Calculated properties

| Crystal | Space group | System | measured | Method | Remark | Result |
|---|---|---|---|---|---|---|
| tetragonal Pb$_{2}$MnCdO$_{4}$ | P4/mmm | - | - | vdW-DF-C09 | - | density of states within about 0.4 eV of the Fermi level 0.127 states/eV per atom; largest spin moment on one atom 2.566 μB |
| orthorhombic CdZnSSe | Amm2 | - | - | DFT-LDA | - | density of states within about 0.2 eV of the Fermi level 0.234 states/eV per atom; mean Fermi velocity 4.587 10⁵ m/s |
| rhombohedral MgSnN$_{2}$ | R3m | at p = 5 GPa | - | SCAN | - | volume 13.5 Å³/atom |
| AlB2-type HfB$_{2}$ | P6/mmm | - | volume 9.90 Å³/atom (diffraction) | AM05 | - | volume 9.7 Å³/atom |
| monoclinic InAg$_{7}$O$_{4}$ | C2/m | at p = 5 GPa | - | GGA-PBE | - | longest distance from In to its first shell of neighbours 2.238 Å; change in volume -8.947 % |
| AlB3N2P2 | P3m1 | +1.2% biaxial strain in the (0001) plane | - | PBE+D3(BJ) | - | volume 10.9 Å³/atom |
| Nb$_{4}$S$_{3}$O$_{5}$ | - | isolated sheet | - | GGA-PBEsol | without LO-TO splitting | top optical phonon 664 cm-1 |
| monoclinic MgMnZnN$_{3}$ | Cc | - | - | PET-OMat-S (machine-learned potential) | - | volume 11.8 Å³/atom |
| orthorhombic Fe$_{2}$PtNi | Cmmm | - | - | WC | - | calculated band gap 0.00 eV |
| hexagonal W$_{3}$Mo$_{5}$N$_{8}$ | P$\bar{6}$m2 | at p = 20 GPa | - | MACE-MPA-0 (machine-learned potential) | - | volume 9.5 Å³/atom |
| rhombohedral Cr$_{2}$Te$_{3}$ | R$\bar{3}$ | +3.6% [0001] uniaxial strain | unstrained Cr2Te3 (P-31c): volume 24.27 Å³/atom (diffraction) | GGA-PBEsol | - | volume 23.3 Å³/atom |
| trigonal RuNiCu | P3m1 | - | - | GGA-PBEsol | - | density 10.38 g/cm³; mean distance to the nearest neighbour 2.503 Å; lattice constant a 2.578 Å; lattice constant c 6.207 Å; mean distance from the Ru site to its 12 nearest neighbours 2.575 Å |
| CdZnSe2 | R3m | - | - | Stillinger-Weber (force field) | - | lowest optical phonon at the zone centre (negative if imaginary) 73.70 cm⁻¹ |
| GaTe | - | isolated sheet | - | rSCAN | - | ionization energy 5.60 eV |
| tetragonal Hf$_{3}$SnO$_{8}$ | P$\bar{4}$m2 | - | - | revPBE | - | volume 11.8 Å³/atom |
| hexagonal Au$_{3}$Ag$_{3}$Sn$_{2}$ | P$\bar{6}$m2 | at the lattice parameters of Au$_{3}$Cu$_{3}$Sn$_{2}$ | - | GGA-PBEsol | - | density of states within about 0.2 eV of the Fermi level 0.241 states/eV per atom |